DFT results

Formula & Symmetry & System & lab value & Theory & Result \\
\hline
2H-metallic silver & - & - & Ag (Fm-3m): Poisson's ratio 0.37 (polycrystal, 295 K), longitudinal speed of sound 3700 m/s, or 3.7 km/s (298 K, approximate typical value), transverse speed of sound 1.61 km/s (polycrystal, 295 K); Ag (fcc, Fm-3m): Debye temperature 215 K (298 K) & hybrid DFT (HSE06) & C33 143.6 GPa; C44 21.62 GPa; Poisson's ratio (Hill) 0.359; isotropic aggregate V$_P$ 3.516 km/s; S-wave velocity of the polycrystalline material 1.649 km/s; Debye temperature from elastic constants 211.9 K \\
NbSeSH & R3m & 1 + 1 superlattice & - & r2SCAN+D3(BJ) & C33 49.81 GPa; C44 15.40 GPa; Poisson's ratio (Hill) 0.230 \\
ordered Si$_{0.5}$Ge$_{0.5}$S$_2$ & P$\bar{3}$m1, No. 164 & 1:1 superlattice & - & rVV10 & C33 36.94 GPa; C44 9.63 GPa; Poisson's ratio (Hill) 0.247 \\
TiNbAl$_2$ & P4/mmm, No. 123 & 1:1 superlattice & - & DFT (r2SCAN) & C33 209.9 GPa; C44 123.4 GPa; Poisson's ratio (Hill) 0.271; isotropic aggregate V$_P$ 6.907 km/s; S-wave velocity of the polycrystalline material 3.872 km/s; Debye temperature from elastic constants 505.3 K \\
ZrPdGa & P6$_3$/mmc, No. 194 & - & - & DFT (PBEsol) & C33 172.2 GPa; C44 39.47 GPa; Poisson's ratio (Hill) 0.331; isotropic aggregate V$_P$ 4.956 km/s; S-wave velocity of the polycrystalline material 2.491 km/s; Debye temperature from elastic constants 326.3 K \\
YBiO$_3$ & P$\bar{3}$m1, No. 164 & 2:2 superlattice & - & DFT (PBEsol) & C33 166.1 GPa; C44 61.74 GPa; Poisson's ratio (Hill) 0.369; isotropic aggregate V$_P$ 4.887 km/s; S-wave velocity of the polycrystalline material 2.227 km/s; Debye temperature from elastic constants 308.3 K \\
AlB2-type niobium diboride & - & - & Debye temperature 846 K (polycrystal, calorimetric, low-temperature specific heat) & hybrid DFT (HSE06) & C33 481.0 GPa; C44 231.1 GPa; Poisson's ratio (Hill) 0.211; isotropic aggregate V$_P$ 9.335 km/s; S-wave velocity of the polycrystalline material 5.652 km/s; Debye temperature from elastic constants 890.5 K \\
LaFeGe & P4/nmm, No. 129 & - & - & hybrid DFT (HSE06) & C33 48.96 GPa; C44 17.87 GPa; max. Γ phonon freq. (computed cell) 283.0 1/cm; Poisson's ratio (Hill) 0.257; isotropic aggregate V$_P$ 3.801 km/s; S-wave velocity of the polycrystalline material 2.174 km/s \\
AlB2-type MgB2 & P6/mmm & - & Poisson's ratio 0.183 (ceramic, resonant ultrasound spectroscopy), Debye temperature 750 K (AlB2 type, calorimetric, specific heat) & DFT (PBEsol) & C33 261.0 GPa; C44 78.47 GPa; Poisson's ratio (Hill) 0.179; isotropic aggregate V$_P$ 10.91 km/s; S-wave velocity of the polycrystalline material 6.822 km/s; Debye temperature from elastic constants 1057 K \\
Pd$_2$S & P6$_3$/mmc, No. 194 & - & - & DFT (r2SCAN) & C33 218.7 GPa; C44 61.12 GPa; Poisson's ratio (Hill) 0.382; isotropic aggregate V$_P$ 4.785 km/s; S-wave velocity of the polycrystalline material 2.093 km/s; Debye temperature from elastic constants 279.8 K \\